First-principles data

PbSnO3 (space group R3c) | r2SCAN+rVV10 | net magnetic moment 0.00 μB per atom
tetragonal MgAs2 (space group #98) | r2SCAN+rVV10 | volume 23.9 Å³ per atom
cubic BeSe (space group #216), temperature: 300, grain: 20 | Boltzmann equation in PET-MAD, on a structure that the potential relaxed and DFT didn't | mean lattice thermal conductivity in grains of 20 nm at 300 K by the Boltzmann equation in a learned potential 13.31 W/(m K)
hexagonal W2Mo2C3 (space group #194) | PBEsol | density 12.71 g/cm³ | energy above competing phases 95 meV/atom | states at Fermi level 0.33 per eV per atom
trigonal Li2Mg2Zr2Ir2Sn3 (space group #164) | r2SCANh | density 7.72 g/cm³ | energy above competing phases 197 meV/atom
tetragonal BaO (space group #129) | HSE06 | calculated band gap 4.82 eV [experiment: BaO (Fm-3m): band gap = 4.2 eV (single crystal)]
rhombohedral MgCN2 (space group #166), carriers: holes, per-atom: 0.05 | r2SCAN | superconducting temperature with 0.05 holes per atom in r2SCAN 0.0 K | superconducting temperature by anisotropic theory with 0.05 holes per atom in r2SCAN 0.0 K | electron-phonon coupling λ with 0.05 holes per atom in r2SCAN 0.21 | logarithmic mean energy of the phonons that couple with 0.05 holes per atom in r2SCAN 29.9 meV
rhombohedral ScTi2B4C (space group #166), spin-orbit: if heavy | r2SCAN | phonon-limited resistivity at 300 K along the best direction in r2SCAN, with any correction for spin-orbit coupling 9.05 μΩ cm | ratio of the highest to the lowest resistivity by direction in r2SCAN, with any correction for spin-orbit coupling 1.28 | phonon-limited resistivity at 77 K by Ziman's formula in r2SCAN, with any correction for spin-orbit coupling 0.23 μΩ cm | rise of the phonon-limited resistivity with temperature at 300 K in r2SCAN, with any correction for spin-orbit coupling 0.562 % per K | Drude lifetime of the electrons at 300 K in r2SCAN, with any correction for spin-orbit coupling 27.2 fs | plasma energy in r2SCAN, with any correction for spin-orbit coupling 4.29 eV
tetragonal Lu5Y5Ni4Pt4Au2Sn2Bi4Sb4 (space group #82) | r2SCAN | shear modulus 51 GPa
orthorhombic Sr2OsC2 (space group #62) | PBEsol | formation energy 0.04 eV per atom
orthorhombic Sr2AuSi3 (space group #51) | r2SCAN | density 5.36 g/cm³ | energy above competing phases 13 meV/atom | cohesive energy 4.18 eV/atom | states at Fermi level 0.21 per eV per atom
monoclinic Na3Li3Lu4O9 (space group #8) | HSE06, of the electrons alone, at long wavelengths | birefringence 0.138 | refractive index 1.763
orthorhombic ordered Ge0.5Si0.5O2 (space group #65) | r2SCAN+rVV10 | density 5.37 g/cm³ | energy above competing phases 69 meV/atom | cohesive energy 5.79 eV/atom
monoclinic BiScS3 (space group #11) | r2SCAN | density 4.68 g/cm³ | energy above competing phases 52 meV/atom | cohesive energy 4.28 eV/atom
(011)-oriented orthorhombic SrZnO2 surface (space group #62) | r2SCAN+rVV10 | surface energy 1.40 J/m²
tetragonal Ba2SiAs4 (space group #122), temperature: 300, bands: hse06, carriers: electrons, doping: 19 | strained cells' stresses (r2SCAN) | longitudinal modulus, as AMSET was given it 79 GPa
RbBaSnNbO6 (space group P63mc) | r2SCAN | lattice thermal conductivity in its best direction at 300 K by the Boltzmann equation in r2SCAN 1.96 W/(m K)
(BF3)(PF3) (space group P212121) | HSE06 | calculated least direct gap 7.67 eV
cubic Co20Si3B6 (space group #225) | r2SCAN | volume 9.5 Å³ per atom
rhombohedral AlMoO3 (space group #160), temperature: 300 | r2SCAN+U (remark: without scattering by spins) | lattice thermal conductivity in its best direction at 300 K by the Boltzmann equation in r2SCAN+U 50.08 W/(m K) | mean lattice thermal conductivity with one isotope of each element at 300 K by the Boltzmann equation in r2SCAN+U 50.82 W/(m K) | lattice thermal conductivity along a at 300 K by the Boltzmann equation in r2SCAN+U 50.08 W/(m K) | lattice thermal conductivity along b at 300 K by the Boltzmann equation in r2SCAN+U 50.08 W/(m K) | lattice thermal conductivity along c at 300 K by the Boltzmann equation in r2SCAN+U 45.04 W/(m K)
Ge4NbN7 (space group F-43m) | r2SCAN | net magnetic moment 0.00 μB per atom
(11-20)-oriented hexagonal Ag3Au2Sb surface (space group #189) | r2SCAN+rVV10 | surface energy 0.92 J/m²
hexagonal Hf4C3S (space group #194) | r2SCAN | formation energy -1.28 eV per atom
hexagonal MoSeS (space group #187) | HSE06 | calculated band gap 0.98 eV [experiment: MoSeS (P3m1): optical gap = 1.78 eV (film, 1 layer, 0 K, photoluminescence of the neutral exciton)]